DFT results

[PBEsol] FePd2Pt (F-43m, No. 216): volume = 14.3 Å³/atom
[rigid-ion Morse (force field)] sillimanite (Al2O5Si): volume = 10.0 Å³/atom [experiment: volume = 10.37 Å³/atom (diffraction)]
[MACE-MPA-0+D3(BJ) (machine-learned potential)] Al2As3In (C222, No. 21), -0.8% [010] uniaxial strain: volume = 24.5 Å³/atom
[PBEsol] FH2La (P6/mmm, No. 191), +1.6% [11-20] uniaxial strain: volume = 17.3 Å³/atom
[r2SCAN] MgO4Zn3 (P4/mmm, No. 123): volume = 9.6 Å³/atom
[PBE] Au5Cu3Sn8 (P-3m1, No. 164): volume = 22.5 Å³/atom
[LDA] buetschliite (C2CaK2O6): volume = 12.7 Å³/atom [experiment: volume = 13.80 Å³/atom (diffraction)]
[PBEsol] AlAs2In2Sb (P3m1, No. 156): volume = 28.4 Å³/atom
[r2SCAN] cubic aluminum monophosphide: volume = 20.6 Å³/atom
[PBE+U] Ag2F6Ni2O (Fd-3m, No. 227): volume = 12.4 Å³/atom
[PBEsol] Cs2LiVS4 (Fddd): volume = 29.7 Å³/atom [experiment: volume = 29.98 Å³/atom (diffraction)]
[rigid-ion Morse (force field)] Ba3O9Sn2Zr (Cmmm, No. 65): volume = 14.3 Å³/atom
[LDA] HfO5W (Pmm2, No. 25), at p = 8 GPa: volume = 13.2 Å³/atom
[GFN1-xTB (tight binding)] AlB5N3P3 (Amm2, No. 38), at p = 6 GPa: volume = 11.1 Å³/atom
[GFN1-xTB (tight binding)] 4H-carborundum, at p = 6 GPa: volume = 11.0 Å³/atom [experiment: SiC (R3m) at ambient pressure: volume = 10.35 Å³/atom (diffraction)]
[r2SCAN] rock-salt cadmium(II) telluride: volume = 28.2 Å³/atom [experiment: CdTe (F-43m): volume = 34.01 Å³/atom (diffraction)]